Benchmark for KV4O10 (Cmcm)

Volume: calculated: PBEsol 13.1 Å³/atom; HSE06+D3 12.78 Å³/atom; r²SCAN+D3 13.02 Å³/atom; r2SCAN 13.25 Å³/atom; LDA 12.41 Å³/atom; PBE0 13.4 Å³/atom; r²SCANh 13.14 Å³/atom; r²SCAN0 13.01 Å³/atom; optB86b-vdW 13.21 Å³/atom; r²SCAN+D4 13.09 Å³/atom; PBE 14.07 Å³/atom; SCAN 13.12 Å³/atom; HSE06 13.43 Å³/atom; PBE+U 14.04 Å³/atom | expt.: 13.26 Å³/atom (diffraction)